r2SCAN+rVV10 run on BiRbOTe (space group R3m) finished: enthalpy of formation = -0.92 eV atom⁻¹
PBEsol run on SnMgAgNaS₄ (space group I4̄) (remark: doubtful) finished: average high-frequency dielectric constant = 5.511, orientationally averaged refractive index in the long-wavelength limit = 2.348
r2SCAN+rVV10 run on GeO₂ (space group Pna2₁), under uniaxial strain of +1% in the [100] direction, other dimensions fixed finished: strain energy = 0.215 meV atom⁻¹, uniaxial stress (tension positive) = 0.467 GPa
AM05 run on chalcostibite CuSbS₂ (remark: doubtful: it includes the strain energy of another functional's geometry) finished: enthalpy of formation = -0.22 eV atom⁻¹; vs experiment: formation enthalpy = -126.9 kJ/mol, or -0.3288 eV/atom (powder, 298 K, EMF with a Cu+ solid electrolyte)